Simulation summary

tetragonal Au1 Zn2 Zr3 [No. 123] by OFR2 → electronic DOS in a window of about ±0.2 eV centered on the Fermi energy 0.708 states/eV per atom
B3 BeTe, under uniaxial strain of +0.5% in the [001] direction by PBEsol (remark: without LO-TO splitting) → highest optical phonon frequency at Γ 470 1/cm; vs measured: BeTe (F-43m): highest zone-centre phonon = 461 cm⁻¹ (film, Raman scattering)
orthorhombic Ag1 Mg1 Sr2 [No. 38] by PBEsol → Poisson's ratio (Voigt–Reuss–Hill average) 0.321, vL (polycrystal) 3.141 km/s, S-wave velocity of the polycrystalline material 1.613 km/s, Debye temperature (elastic) 166.3 K
monoclinic Al1 Cs2 Sc1 Te4 [No. 5] by LDA → calculated band gap Eg 1.86 eV
cubic Hg1 Te4 Zn3 [No. 215] by LDA → calculated band gap Eg 0.47 eV
rhombohedral As1 Ga1 In3 P3 [No. 160] by r²SCAN (remark: doubtful) → c-axis lattice thermal conductivity at 300 K 17.52 W m-1 K-1
YZrP2 [P4/mmm] by OFR2 → V/N 20.0 A^3/atom
tetragonal Al5 As1 P4 [No. 82] by PBEsol → long-wavelength index of refraction (isotropic average) 2.924
hexagonal Mg1 S1 Se1 Zn1 [No. 186] by r²SCAN → calculated band gap Eg 2.57 eV
tetragonal Fe1 Mn2 Si1 [No. 123], using the Mn₂FeZn cell parameters by HSE06 (remark: doubtful: it relaxed to a cell whose proportions differ from the given one's by over 8%) → total magnetic moment per atom 2.74 μB/atom
NbCoSi2 [P4/nmm] by HSE12s (remark: without LO-TO splitting) → highest optical phonon frequency at Γ 440 1/cm
tiemannite (HgSe), -2% (110) biaxial strain by r²SCAN → calculated band gap Eg 0.00 eV; vs measured: unstrained HgSe (F-43m): band gap = 0.0 eV (zero-gap material)
monoclinic Ge5 N8 Si1 [No. 9] by HSE06 → V/N 12.0 A^3/atom
orthorhombic Al3 C2 Ga1 O2 [No. 42] by SevenNet-l3i5 (machine-learned potential) → E_form -1.13 eV atom⁻¹
tetragonal Al1 In1 Pd2 [No. 123] by r²SCAN → a 3.070 Å, c-axis length 6.722 Å, ρ_calc 9.297 g cm⁻³, average nearest-neighbour interatomic distance 2.684 Å
orthorhombic Si6 V2 W1 [No. 21] by PBEsol+DMFT → highest long-lived on-site d-electron moment in the paramagnetic (PM) phase 0.221 Bohr magnetons, maximum instantaneous local moment of a d shell 1.831 Bohr magnetons, mass enhancement factor 1.191